DFT results

[GGA-PBE] Sc2PCl3 in P4/mmm: ΔH_f = -1.60 eV atom⁻¹
[PET-MAD-S 1.6+D3(BJ) (machine-learned potential)] marcasite-type RuSb2 in Pnnm, +1.2% biaxial strain in the (001) plane (remark: without LO-TO splitting): highest phonon wavenumber at q = 0 (without LO–TO splitting) = 232 cm^-1
[LDA] hieratite (K2SiF6), +1.5% uniaxial strain along [111]: volume per atom = 13.1 Å³ per atom [observed: unstrained K2SiF6 (Fm-3m): volume 14.99 Å³/atom (diffraction)]
[GGA-PBE] Pb3SeTe2 in C2/m, No. 12, C2/m order (remark: doubtful: it includes the strain energy of another functional's geometry): energy difference ΔE with respect to the Immm ordered configuration = -3.684 meV per atom
[GGA-PBE] VMoC2 in P4/mmm: electronic density of states near the Fermi level (within about 0.2 eV) = 0.569 states/eV per atom, average Fermi velocity = 5.359 10⁵ m/s, G_VRH = 194.3 GPa, aggregate Young's modulus Y (VRH) = 484.4 GPa, c11 = 570.5 GPa, c12 = 232.3 GPa
[GGA-PBEsol] CsCl-type BePd: electronic density of states near the Fermi level (within about 0.2 eV) = 0.412 states/eV per atom, average Fermi velocity = 5.996 10⁵ m/s
[GGA-PBEsol] NaInFe4O8 in F-43m (remark: not the ground state; doubtful): maximum local spin moment = 3.613 μ_B
[PBE+U] CrInBaF7 in C2/c, No. 15: ΔH_f = -3.26 eV atom⁻¹